Computed values

- KSnFI2 (P21/m), sheet, 2 layers: HSE06+D3 computed minimum direct band gap 3.458 eV
- Ag3Sn (P63/mmc): r2SCAN-L ΔE$_f$ 0.0 eV/atom [experimental value: Ag3Sn (Pmmn): formation enthalpy -18.76 kJ/mol (298.15 K, solid-state EMF at 327-427 K)]
- W$_2$Mo$_2$Ru$_{10}$AgIr (No. 44): SevenNet-0 (machine-learned potential) transverse acoustic velocity v$_T$ in polycrystalline form 2.121 km/s, Debye temperature from elastic constants 291.3 K
- Ta$_3$MnRu$_2$ (No. 123), (110) slab, 6.4 Å film: r2SCAN+rVV10 density of states within about 0.2 eV of the Fermi energy 0.760 states/eV per atom
- IrSnSe$_4$ (No. 12), 2D sheet, 1 layer: optB86b-vdW (remark: doubtful: it includes the strain energy of another functional's geometry) ΔE$_f$ -0.2 eV/atom
- Co2AgCu (I4/mmm), neutral Ag vacancy, 36-atom cell: PBEsol+DMFT largest long-lived d-shell local moment in the paramagnetic state 1.570 μB, largest equal-time local magnetic moment of any d shell 1.836 μB
- Sc$_2$Mn$_3$Zn$_4$ (No. 69): LDA computed band gap E$_g$ 0.0 eV
- MnCu2Ga (Fm-3m), (110) surface, 6.2 Å film: r²SCAN magnetization M 1.0 Bohr magnetons per atom
- Hf$_2$SnS$_4$Se$_2$ (No. 156): LDA computed largest energy gap near the Fermi level 0.431 eV, computed highest occupied to lowest unoccupied eigenvalue gap 0.431 eV
- Ba$_5$Pt$_2$In (No. 69), Va$_{In}^{×}$, 32-atom cell, from the pure elements: r2SCAN+rVV10 E$_{form}$ 1.7 eV
- VRh$_4$Pt$_4$ (No. 139): PBEsol wavenumber of the lowest-lying optical phonon at the Brillouin zone centre (negative if imaginary) 104.7 1/cm
- Y2RhAl4Ge2 (I4/mmm), (101) surface, 8.1 Å film: HSE06 density of states within about 0.2 eV of the Fermi energy 0.497 states/eV per atom
- Mo$_2$Ge$_3$ (No. 12), (001) slab, 8.0 Å film: MACE-MPA-0 (machine-learned potential) surface energy per unit area 1.5 J/m^2
- ZrS2 (Fd-3m): r²SCAN length of lattice vector a 10.46 Å, D$_{calc}$ 3.606 g cm⁻³, mean nearest-neighbour distance 2.571 Å, average distance from S to its 3 nearest neighbors 2.571 Å [experimental value: ZrS2 (C6 (CdI2 type), P-3m1): density 3.87 g/cm³ (298 K)]
- Hg$_2$B$_{23}$P$_{10}$As$_{10}$Sb$_5$ (No. 5), far pair: PBEsol (remark: doubtful: the reference from which the result counts may be unsound) binding energy E$_b$ of the defect pair (negative for attraction) -0.606 eV
- HfNb$_4$WC$_4$ (No. 2), Va$_{C}^{×}$ (next to 1 Hf, 3 Nb and 2 W), 30-atom cell: HISS density of states within about 0.4 eV of the Fermi energy 0.269 states/eV per atom